RuO2 [C2/m, #12], (001) biaxial strain, ε = -0.5%
functional: MACE-MPA-0 (machine-learned potential)
volume: 12 Å³ per atom
measured: unstrained RuO2 (P42/mnm): volume = 10.45 Å³/atom (diffraction)

ordered Cd0.25Hg0.75S [Amm2, #38]
functional: DFT-HSE06
volume: 26 Å³ per atom

Pb3VN3 [Cmcm, #63]
functional: DFT-PBEsol
volume: 18 Å³ per atom

NaLaZr2O6 [P4/mmm, #123]
functional: DFT-PBEsol
volume: 14 Å³ per atom

FePd7 [I4/mmm, #139]
functional: DFT-HSE06
volume: 15 Å³ per atom

CuAlF6 [P-3, #147]
functional: MACE-MPA-0+D3(BJ) (machine-learned potential)
volume: 12 Å³ per atom

ordered Zr2ZnIn0.25Ga0.75 [Immm, #71], (010) biaxial strain, ε = -4.5%
functional: DFT-r2SCAN
volume: 18 Å³ per atom

PdPt2SbTe [P21/m]
functional: rMS-RPBEl
volume: 20 Å³ per atom

In [Immm]
functional: DFT-PBEsol
volume: 26 Å³ per atom
measured: In (I4/mmm): volume = 26.02 Å³/atom (diffraction)

ordered HfGe0.75Sn0.25 [Cmm2, #35]
functional: DFT-r2SCAN
volume: 20 Å³ per atom

Cd5ZnS4TeSe [Pm, #6]
functional: PET-MAD-S 1.6 (machine-learned potential)
volume: 26 Å³ per atom

Hf2NbS3Te3 [P3m1, #156]
functional: rev-vdW-DF2
volume: 24 Å³ per atom